1. NaCoAsCl6 [P312]: r2SCAN+U volume 24.0 Å³/atom
2. YNb3Fe8 [#156]: r²SCAN volume 14.4 Å³/atom
3. C18H15IO2S [#4]: r2SCAN+rVV10 volume 10.5 Å³/atom
4. Ni12PtGa3 [P4/mmm]: r²SCAN volume 11.3 Å³/atom
5. EuMnO3 [#62]: r2SCAN+U volume 11.4 Å³/atom [experiment: volume 11.67 Å³/atom (diffraction)]
6. SrMnGa3 [I-4m2]: r²SCAN volume 20.7 Å³/atom
7. K2ZnSn [Cmcm]: r²SCAN volume 35.5 Å³/atom
8. W3Cr4 [#139]: r²SCAN volume 13.9 Å³/atom
9. Mg8PdAu2 [#71]: r²SCAN volume 19.1 Å³/atom
10. LaY4Se5 [C2/m]: r²SCAN volume 24.8 Å³/atom
11. ordered Sr0.5Ca0.5Al [#63]: r²SCAN volume 34.8 Å³/atom
12. CaPd3O6 [#65]: r²SCAN volume 11.6 Å³/atom
13. Fr6Cl5 [C2/m]: r2SCAN+rVV10 volume 48.8 Å³/atom
14. Hf2Co2Al [#65]: r²SCAN volume 16.2 Å³/atom
15. C20H18N4O12S2 [#2]: r2SCAN+rVV10 volume 9.6 Å³/atom
16. PuRuF6 [#2]: r²SCAN volume 13.8 Å³/atom